Simulation summary

When tetragonal Ti33N38 (#123) is calculated with r²SCAN, the mean surface energy of the equilibrium shape is 0.32 J/m², the share of the equilibrium shape on its main form of face is 83 %, the flatness of the equilibrium shape is 10.09, the elongation of the equilibrium shape is 1 and the sphericity of the equilibrium shape is 0.43.
When hexagonal Rb3Bi7O9Se3 (#173) is calculated with r²SCAN, the volume is 27.5 Å³/atom.
We ran r2SCAN-L on hexagonal distrontium germanide (Sr2Ge) (#189) and found that its volume is 33.5 Å³/atom. In the lab, Sr2Ge (Pnma) shows a volume of 33.67 Å³/atom (diffraction).
When tetragonal AgCu3Cl4 (#121) is calculated with r²SCAN, the formation energy is -0.56 eV/atom.